DFT results

Measurements on Ba5P4 (Pnma) find a volume of 32.10 Å³/atom (diffraction).
Task: estimate the PET-OMAD-S (machine-learned potential) result for Ba5P4 (space group Cmce).
Answer: volume 31.5 Å³ per atom

Task: estimate the PET-OMat-S (machine-learned potential) result for HfZr₂Ti₃N₆ (space group C2/m).
Answer: volume 10.8 Å³ per atom

Experimentally, LiF (Fm-3m) has a volume of 8.17 Å³/atom (diffraction).
Task: estimate the r2SCAN+D3(BJ)-ATM result for LiF (space group P6₃/mmc).
Answer: volume 9.2 Å³ per atom

Q: What does WC give for WNi2 (space group P6/mmm)?
A: The volume is 12.1 Å³ per atom.